At the MACE-MPA-0 (machine-learned potential) level, rhombohedral GeSc<sub>2</sub>TiO<sub>6</sub> (space group R3) shows a softest optical mode frequency at q = 0 (negative if unstable) of 95.80 cm^-1.

According to PBEsol, tetragonal barium manganese arsenide (space group I4/mmm) ((001) biaxial strain, ε = +1%) has a unit-cell parameter a of 4.050 Å, a unit-cell parameter c of 12.90 Å, a calculated density of 6.233 g/cc, a mean nearest-neighbour distance of 2.645 Å, a shortest bond length from Mn to its first coordination sphere of 2.457 Å and a longest Mn bond length in the first coordination shell of 2.457 Å. Experiment gives unstrained BaMn2As2 (tetragonal ThCr2Si2-type, I4/mmm) a = 4.154, c = 13.415 Å (10 K, neutron powder diffraction).